HfTaTi2N4 (I4/mmm), on the lattice of HfZrTi2N4 by r²SCAN => N(E) within ~0.2 eV of EF 0.452 states/eV per atom
Sn3Ge3Si2 (P3m1) by GGA-PBEsol => V/N 26.2 Å^3/atom
KC (potassium carbide) (P-62m) by GGA-PBEsol => V/N 23.1 Å^3/atom [measured: KC (C2/m): volume 32.07 Å³/atom (diffraction)]
RbNaPtC2 (rubidium sodium platinum carbide) (P3m1) by rSCAN => formation energy from the elements -0.11 eV atom⁻¹
Sc2MnAgC (scandium manganese silver carbide) (P4/mmm) by HSE => N(E) within ~0.4 eV of EF 0.416 states/eV per atom, largest single-site spin moment (m_max) 3.590 μB
HgCdC4N4S4 (I-4), -1.5% axial strain in the [100] direction by SCAN0 => theoretical minimum direct band gap 4.631 eV [measured: unstrained HgCdC4N4S4 (I-4): band gap 3.27 eV]
InGa3PAs3 (R3m), +3% axial strain in the [1-100] direction by r²SCAN => theoretical minimum direct band gap 0.279 eV
Ag4I3Cl (Pm-3m) by HSE (remark: doubtful: it includes the strain energy of another functional's geometry) => E_mix (ref. AgCl and AgI, both Fm-3m) 15.21 meV/atom
Ba-Sr compound Ba3Sr (Pmm2) by LDA => N(E) within ~0.2 eV of EF 1.484 states/eV per atom, Fermi velocity averaged over the Fermi surface 2.267 10⁵ m/s
LuScInF7 (Amm2) by LDA (remark: doubtful: it includes the strain energy of another functional's geometry) => formation energy from the elements -3.69 eV atom⁻¹
Mg3GaO (magnesium gallium oxide) (Pm-3m) by HISS => bulk modulus B 79 GPa
Be4Zn2S3Se3 (P3m1) by GGA-PBEsol => ΘD (elastic) 429.0 K
BiSbNb2O8 (P-1) by N12 => ⟨ε∞⟩ 5.705, direction-averaged n(0) 2.388
ScRuCo2C (P4/mmm), +2% biaxial strain in the (001) plane, other dimensions held by optB88-vdW => total magnetic moment per atom 0.20 μ_B/atom
Cd3HgZn2Te3Se3 (Cm) by LDA => V/N 28.4 Å^3/atom
LuNi2Si2 (lutetium nickel silicide) (I4/mmm), +1% axial strain in the [100] direction by HSE03+SOC => V/N 14.4 Å^3/atom
Ga-Cu compound GaCu3 (Pm-3m) by r²SCAN => formation energy from the elements -0.10 eV atom⁻¹
Ta2PdSb3 (tantalum palladium antimonide) (P-4m2) by GGA-PBEsol => bulk modulus B 146 GPa
Ru3As7P5 (P1) by SevenNet-l3i5 (machine-learned potential) => S-wave velocity of the polycrystalline material 2.593 km/s, ΘD (elastic) 332.2 K
Cs2Sn2Br5Cl (Pmc21) by r²SCAN => hole conductivity effective mass (directional harmonic mean) 1.346 m0, maximum zone-centre vibrational frequency of the computational cell 190.2 cm-1
Ta2Ge (tantalum germanide) (I4/mmm) by r²SCAN => product of resistivity and electron mean free path in the ab plane 15.54 10⁻¹⁶ Ω m², (ρλ)_c 11.83 10⁻¹⁶ Ω m²
Fr2Ga2P2O (C2/m) by GGA-PBEsol => me* 0.28 m0
CsPbO6I (P312), under 10 GPa by GGA-PBEsol => theoretical E_gap 1.77 eV
Sr2SSe (R-3m) by r²SCAN => lowest zone-center optical phonon frequency (negative if imaginary) 102.3 cm-1, direction-averaged lattice contribution to the thermal conductivity at 300 K 7.229 W m⁻¹ K⁻¹, phonon thermal conductivity κph in the plane normal to c at 300 K 7.153 W m⁻¹ K⁻¹, c-axis component of the lattice thermal conductivity tensor at 300 K 7.379 W m⁻¹ K⁻¹, average lattice thermal conductivity of the isotopically pure crystal at 300 K 7.384 W m⁻¹ K⁻¹
In2SSe2 (Imm2) by GGA-PBEsol => me* 0.11 m0
Mo2Rh (Fd-3m) by GGA-PBEsol => crystal density 10.69 g/cc, average nearest-neighbor distance ⟨dNN⟩ 2.676 Å, a 7.156 Å, ⟨d⟩ from the Mo site to its 6 NNs 2.530 Å
Cd3Cu (Pmm2) by GGA-PBEsol => lowest zone-center optical phonon frequency (negative if imaginary) 58.16 cm-1
Ti-Au-In compound TiAuIn2 (P4/mmm), -3.6% axial strain in the [001] direction by rev-vdW-DF2 (remark: without LO-TO splitting) => highest optical phonon frequency at Γ 221 cm-1
SrRu2GeAs (I4mm), (001) plane strained biaxially by +2% by HSE (remark: without LO-TO splitting) => highest optical phonon frequency at Γ 270 cm-1
InAl3AsSb3 (R3m) by M06-HF => theoretical E_gap 4.31 eV
RaSnCl5F (Cm) by r²SCAN => crystal density 4.127 g/cc, average nearest-neighbor distance ⟨dNN⟩ 2.353 Å, a 7.160 Å, b-axis lattice constant 10.07 Å, c-axis lattice parameter 6.119 Å, cell angle beta (conventional cell) 99.52 degrees
SnPbGe3Si3 (Pm), (001) in-plane biaxial strain of +1.6%, no out-of-plane cell relaxation by GFN1-xTB (tight binding) => strain energy 5.391 meV/atom, mean in-plane normal stress in the tension-positive convention 2.008 GPa